We ran r2SCAN meta-GGA on Na2Zn3SnP4 [Cm] and found that its volume is 20.6 Å³/atom.

We ran r2SCAN meta-GGA on Pd3AgAu3 [P63/m] and found that its volume is 16.4 Å³/atom.

When Y6SnSb2 [P-62m] is calculated with r²SCAN+rVV10, the volume is 28.5 Å³/atom.

When C7H7BrSe [Pna21] is calculated with r²SCAN+rVV10, the volume is 11.7 Å³/atom.

When C2I2F4 [P21/c] is calculated with r²SCAN+rVV10, the volume is 19.8 Å³/atom.

When YbPd [Pnma] is calculated with r2SCAN meta-GGA, the volume is 22.1 Å³/atom. Measurements on YbPd (Pm-3m) find a volume of 20.48 Å³/atom (diffraction).

When Ba3Mg2Sb4 [C2/m] is calculated with r²SCAN+rVV10, the volume is 35.1 Å³/atom.

We ran r2SCAN meta-GGA on Ba8Bi6O21 [P-1] and found that its volume is 16.9 Å³/atom.

When SrFeSbO5 [C2/c] is calculated with r²SCAN+U, the volume is 13.7 Å³/atom.

When ScNbC2 [R-3m] is calculated with r2SCAN meta-GGA, the volume is 11.8 Å³/atom.

We ran r²SCAN+rVV10 on Tl2GeAs2S6 [P-3] and found that its volume is 23.8 Å³/atom.

When α-La3Al11 is calculated with r2SCAN meta-GGA, the volume is 21.0 Å³/atom.